DFT results

1. Ca2PtAu5Al4 in Cmmm: DFT (r2SCAN) (remark: doubtful: the cell and its end members may not have kept one structure) excess enthalpy over a mechanical mixture of P6/mmm CaPt₃Al₂ and P6/mmm CaAu₃Al₂ 7.986 meV per atom
2. FeCo₄Zn₃ in P4/mmm: HSE12s (remark: doubtful) volume 13 A^3/atom
3. AgAuCu₂Sn₈ in I4/mmm: hybrid DFT (HSE06) softest optical mode frequency at q = 0 (negative if unstable) 40.47 cm^-1
4. HfSiC₂ in Pmc2₁: DFT-PBEsol (remark: doubtful: the gap is so narrow that the bands may be crossed or inverted) theoretical band-gap energy 0.1 eV
5. B2 VRu, +4.5% uniaxial strain along [111]: DFT (r2SCAN) volume 14 A^3/atom [experimental value: unstrained VRu (Pm-3m): volume 13.50 Å³/atom (diffraction)]
6. ordered Ti₀.₅Zr₀.₅S₀.₅Se₁.₅ in P3m1: SCAN (remark: doubtful: it includes the strain energy of another functional's geometry) ΔHf -1.3 eV/atom
7. CsInRuH₆ in P312: DFT-PBEsol theoretical Eg (direct) 2.215 eV
8. PbZnSnS₃ in P3m1: HSE03 theoretical band-gap energy 0.0 eV